{"formula": "lanthanum yttriate", "sg": "P-3m1, no. 164", "xc": "DFT (PBE)", "theoretical VBM–CBM gap [eV]": 4.0}
{"formula": "Ti5Sn3", "sg": "P6_3/mcm, no. 193", "xc": "MS2", "remark": "doubtful: it includes the strain energy of another functional's geometry", "heat of formation [eV atom⁻¹]": -0.4}
{"formula": "ordered AlTe0.5Se0.25S0.25", "sg": "P3m1, no. 156", "xc": "PET-OMat-S+D3(BJ) (machine-learned potential)", "C44 [GPa]": 9.10}
{"formula": "hafnium(IV) oxide", "sg": "P4_2/nmc, no. 137", "case": "-1.5% biaxial strain parallel to (110)", "xc": "revPBE", "volume per atom [Å3/atom]": 11, "observed": "unstrained HfO2 (P21/c): volume = 11.53 Å³/atom (diffraction)"}